Calculated properties

Pr2Zr2O5S2 (I4/mmm); MACE-MPA-0 (machine-learned potential) (remark: without LO-TO splitting); maximum zone-center phonon frequency (no LO-TO splitting) 830 cm⁻¹
MgPb₃Se₂Te₂ (No. 35); DFT (LDA); calculated lowest direct bandgap 0.597 eV
SrCu (Pm-3m); vdW-DF-cx; bulk modulus B0 39 GPa
Li₄HF₃ (No. 221); DFT (r2SCAN) (remark: doubtful: the differences between the cells may be largely numerical noise or rounding); harmonic mean of the directional hole effective masses 2.082 m₀
TaCo₂ (No. 227); rev-vdW-DF2; electronic DOS in a window of about ±0.2 eV centered on the Fermi energy 1.480 states/eV per atom; spin polarization near the Fermi level -8.54 %; maximum atom-resolved spin moment 0.186 μB
SnB₂O₃F₂ (No. 157); EV93; calculated lowest direct bandgap 5.088 eV
In4Ga2N3As3 (P-4m2); hybrid DFT (HSE06); electronic DOS in a window of about ±0.4 eV centered on the Fermi energy 0.098 states/eV per atom
α-Zn₂V₂O₇, 1.5 GPa; DFT (r2SCAN); a-axis lattice constant 7.265 Å; b-axis lattice constant 8.265 Å; length of lattice vector c 10.10 Å; D_calc 4.061 g/cc; average nearest-neighbor distance ⟨dNN⟩ 1.743 Å; shortest V–X distance (X in the first shell) 1.668 Å [experiment: Zn2V2O7 (alpha, monoclinic, C2/c): a = 7.428, b = 8.329, c = 10.089 Å (300 K, powder XRD, on the paper's own axes)]
SrCu₂SiS₄ (No. 112), 3 GPa; hybrid DFT (HSE06); volume change -4.323 %
Mo₂Co₃Al (No. 65), lattice fixed to that of Ti₂Co₃Al; DFT (PBEsol); electronic DOS in a window of about ±0.2 eV centered on the Fermi energy 1.075 states/eV per atom
C₆H₈N₂O₂ (No. 14); r2SCAN+rVV10; electron effective mass m* 2.54 m₀
Ba₂AgAuIn (No. 44); DFT (LDA); electronic DOS in a window of about ±0.2 eV centered on the Fermi energy 0.680 states/eV per atom